DFT results

Task: estimate the AFQMC result for CO2 (space group P42/mnm, tetragonal) (started as P42/mnm).
Answer: cohesive energy (E_coh) 5.692 eV per atom

Task: estimate the WC result for Hf3Ta2WN6 (space group P3m1) (-3% uniaxial strain along [11-20]).
Answer: DOS within ~0.4 eV of E_F 0.297 states/eV per atom

Task: estimate the r²SCAN result for Cd3Y4Fe2 (space group P2/m, monoclinic).
Answer: calculated density 6.343 g/cc, average nearest-neighbor distance 2.774 Å, unit-cell parameter a 7.456 Å, b-axis length 3.687 Å, unit-cell edge length c 8.072 Å and β (conventional cell) 108.3 deg

Q: What does r²SCAN give for LuAu2 (space group P6/mmm) (+1.2% uniaxial strain along [0001])?
A: The mean atomic volume is 20.7 Å³/atom.

Q: What does GAM give for Ta5Mn4Ni (space group P4/mmm) (+3% biaxial strain in the (001) plane)?
A: The mean atomic volume is 14.8 Å³/atom.

Q: What does PET-MAD-S 1.6 (machine-learned potential) give for Ag2VPO6 (space group C2/m, monoclinic)?
A: The mean atomic volume is 12.3 Å³/atom.
Measurements on it find a volume of 12.33 Å³/atom (diffraction).

Q: What does GGA-PBEsol give for AgIn6Sb (space group P4/mmm, tetragonal)?
A: The DOS within ~0.2 eV of E_F is 0.444 states/eV per atom.

Task: estimate the r²SCAN result for CaPdAl2Ge (space group I4mm) (remark: doubtful).
Answer: unit-cell edge length c 11.44 Å